Zn₃Cd₂Se₅(100) slab (space group I4̄m2), t_film = 8.2 Å by DFT-r2SCAN → calculated smallest direct gap 1.970 eV
Al₃RhS₆(112̄0) slab (space group R3̄), t_film = 12.0 Å by DFT-PBEsol → calculated smallest direct gap 0.646 eV
GaCd₂AgO₄(100) slab (space group I4̄2m), t_film = 12.8 Å by DFT (LDA) (remark: doubtful: the gap is so narrow that the bands may be crossed or inverted) → calculated smallest direct gap 0.183 eV
scheelite-type BaMoO4 (space group I41/a), (001) surface, 9.5 Å film by HISS → calculated smallest direct gap 6.362 eV [lab value: bulk BaMoO4 (I41/a): band gap 4.43 eV (Urbach fit of absorption edge)]
In₂AgAsSe₂(100) slab (space group I4̄m2), t_film = 8.5 Å by r2SCAN+D3(BJ)-ATM (remark: doubtful: the gap is so narrow that the bands may be crossed or inverted) → calculated smallest direct gap 0.044 eV
TiWO₄(100) slab (space group P2₁2₁2), t_film = 4.6 Å by DFT-HSE06 → calculated smallest direct gap 1.513 eV
GaInS₂(010) slab (space group C2/c), t_film = 11.9 Å by WC → calculated smallest direct gap 0.573 eV
Na₃Ba₃As₂Bi(101̄0) slab (space group P6̄2m), t_film = 21.2 Å by HISS+SOC → calculated smallest direct gap 0.693 eV
Hg₃Cs₂Ge₂S₈ (space group P1̄) by DFT-HSE06 → calculated smallest direct gap 2.950 eV
HgTeCl (space group P1̄), ultrathin sheet, 3-layer slab by HSE06+D3 → calculated smallest direct gap 1.621 eV
In₄PSb₃(112̄0) slab (space group R3m), t_film = 11.2 Å by DFT-HSE06 → calculated smallest direct gap 1.108 eV
SrCO₃(010) slab (space group P2₁/m), t_film = 10.1 Å by DFT-HSE06 → calculated smallest direct gap 5.661 eV
WTiO₅(010) slab (space group Cm), t_film = 7.6 Å by DFT-PBEsol → calculated smallest direct gap 2.313 eV
Pb₂STe(001) slab (space group C2/m), t_film = 7.2 Å by r2SCAN+rVV10 → calculated smallest direct gap 0.417 eV
SnCaTeO₆(112̄0) slab (space group P312), t_film = 7.9 Å by HISS → calculated smallest direct gap 3.980 eV
Ga₃SeS₂ (space group Cm), ultrathin sheet, 1L nanosheet by HSE06+D3(BJ) → calculated smallest direct gap 3.312 eV
HgSnS₂(112̄0) slab (space group R3̄m), t_film = 7.3 Å by DFT-r2SCAN → calculated smallest direct gap 1.748 eV
InAgS₂(100) slab (space group Pmn2₁), t_film = 4.1 Å by DFT-HSE06 → calculated smallest direct gap 2.588 eV [lab value: bulk InAgS2 (chalcopyrite, I-42d): band gap 1.87 eV (direct)]
Cd5STe4 (space group Imm2), (100) surface, 6.7 Å film by DFT-r2SCAN → calculated smallest direct gap 1.939 eV
Al₂InP₃(010) slab (space group Cc), t_film = 5.9 Å by WC → calculated smallest direct gap 0.685 eV
ZrIn₂Se₃ (space group P2₁/m), ultrathin sheet, 2-layer slab by r2SCAN+rVV10+SOC (remark: doubtful: the gap is so narrow that the bands may be crossed or inverted) → calculated smallest direct gap 0.277 eV
GeBi₂Se₄ (space group R3m) by DFT-HSE06 → calculated smallest direct gap 0.486 eV
SnHfO₄(010) slab (space group P2/c), t_film = 11.5 Å by DFT (LDA) → calculated smallest direct gap 2.701 eV
HfSTe (space group Pm), sheet, 2 layers by MVS (remark: doubtful: the gap is so narrow that the bands may be crossed or inverted) → calculated smallest direct gap 0.237 eV
ZnCdS₂(110) slab (space group Pmn2₁), t_film = 13.7 Å by N12-SX → calculated smallest direct gap 2.880 eV
HgGeSe(110) slab (space group Pmn2₁), t_film = 13.3 Å by DFT-HSE06 → calculated smallest direct gap 1.062 eV
Rb2PdH2 (space group I4/mmm), (110) surface, 9.0 Å film by optPBE-vdW → calculated smallest direct gap 1.448 eV
Cd4S3Te (space group R3m), (11-20) surface, 10.6 Å film by DFT-HSE06 → calculated smallest direct gap 1.924 eV
2H-NiBaO₃(112̄0) slab, t_film = 5.6 Å by DFT-HSE06 → calculated smallest direct gap 3.333 eV
Al₂In₂BAs₅(112̄0) slab (space group R3m), t_film = 6.0 Å by TM → calculated smallest direct gap 0.192 eV
Ga2BAs2Sb (space group Imm2), (100) surface, 3.9 Å film by HSEsol+SOC → calculated smallest direct gap 2.177 eV
LiPoO₂Br(001) slab (space group P2₁/m), t_film = 14.4 Å by DFT-r2SCAN → calculated smallest direct gap 2.131 eV